First-principles data

At the r2SCAN level, ScHf2ZrC3N (R3m) shows a volume of 12.4 Å³ per atom.

According to r2SCAN, Cs8TlPb6BiO12 (R3) (temperature: 300) has a lattice thermal conductivity along c at 300 K by the Boltzmann equation in r2SCAN of 0.65 W/(m K).

According to r2SCAN+rVV10, Ga3OCl5 (P-1) has a volume of 24.8 Å³ per atom.

When BP (F-43m) is measured, the shear modulus is 157 GPa (polycrystal, derived from nanoindentation modulus and X-ray bulk modulus) and the Young's modulus is 324 GPa. At the r2SCAN level, wurtzite boron monophosphide shows a shear modulus of 174 GPa and a Young's modulus of 389 GPa.

At the r2SCAN+rVV10 level, the Bi2OF4(1-10) surface (P-1) shows a surface energy of 0.46 J/m².

According to r2SCAN, for one domain at 0 K, NaSnCl3 (R3c) has a size of the longitudinal piezoelectric coefficient d along c of 38.4 pC/N.

According to r2SCAN, NiVO3 (R3c) has a calculated band gap of 0.39 eV.

At the PBEsol, Reuss's bound at 300 K level, CuBe2AlO4 (P-3m1) shows a Reuss bulk modulus at 300 K by PBEsol of 188.3 GPa.

At the HSE06 level, SrSc2O4 (Pnma) shows a calculated band gap of 5.15 eV.

At the HSE06 level, MnGe2O5 (Pnma) shows a largest atomic moment of 4.15 μB, a magnetisation of 0.00 T and a lead of parallel spins over the best other order of -28 meV per magnetic atom.

According to phonons alone in r2SCAN, at 300 K, Zr3C2N (P-3m1) has a mean free path of electrons at 300 K in r2SCAN of 14.0 nm.

At the r2SCAN level, LiIn2Ga4 (Fmmm) shows a ratio of the second-greatest to the greatest of the three principal plasma energies of 0.90, a share of sunlight that a flat surface absorbs of 25 %, a transmittance of daylight through a film 10 nm thick of 12 %, a plasmonic quality −ε1/ε2 at 300 nm of 1.86, a reflectance at 300 nm of 77 % and a contrast of the reflectance between polarisations at 300 nm of 2 points.

At the PBEsol level, BiSc2GeO2 (P4/nmm) shows a magnetic moment of 0.00 μB per atom.

At the r2SCAN level, the K3Bi2V3O12(010) surface (C2/c) shows a surface energy of 0.39 J/m².

At the HSE06 level, MgSnAsP (I212121) shows a calculated band gap of 1.72 eV.

According to Boltzmann equation in PET-MAD, on a structure that the potential relaxed and DFT didn't, YGe2Si6O (R-3m) (temperature: 300) has a share of the lattice thermal conductivity that is tunnelling between modes at 300 K by the Boltzmann equation in a learned potential of 2.12 %, a share of the heat-carrying phonons' scattering that is by four-phonon collisions at 300 K by the Boltzmann equation in a learned potential of 7.4 %, a free path beyond which half of the heat is carried at 300 K by the Boltzmann equation in a learned potential of 54.3 nm, a lattice thermal conductivity along a at 300 K by the Boltzmann equation in a learned potential of 26.64 W/(m K), a lattice thermal conductivity along b at 300 K by the Boltzmann equation in a learned potential of 26.64 W/(m K) and a lattice thermal conductivity along c at 300 K by the Boltzmann equation in a learned potential of 6.83 W/(m K).

According to r2SCAN, Ba2CdSbO6 (Fm-3m) has a density of 6.73 g/cm³, an energy above competing phases of 55 meV/atom, a cohesive energy of 4.57 eV/atom and a states at Fermi level of 0.62 per eV per atom.

At the r2SCAN level, the (310) surface of Pb3MoO6 (Cmc21) shows a surface energy of 0.23 J/m².

According to r2SCAN, Ca2MoO5 (C2) has a lattice thermal conductivity in its best direction at 300 K by the Boltzmann equation in r2SCAN of 6.52 W/(m K).

According to r2SCAN+rVV10, barium hafnium sulfide (BaHfS3) (Pnma) has a bulk modulus of 82 GPa.

According to HSE06, Ag3Sn2Ge3As6 (I-43m) has a calculated band gap of 0.47 eV.

At the r2SCAN level, HfTiPt4Zn2 (P4/mmm) shows a shear modulus of 77 GPa and a Young's modulus of 205 GPa.

According to r2SCAN, NaLaThRuAsO2Te (P4/nmm) has a volume of 20.1 Å³ per atom.

According to r2SCAN+rVV10, the (110) surface of Zn3BeSe4 (P-43m) has a surface energy of 0.58 J/m².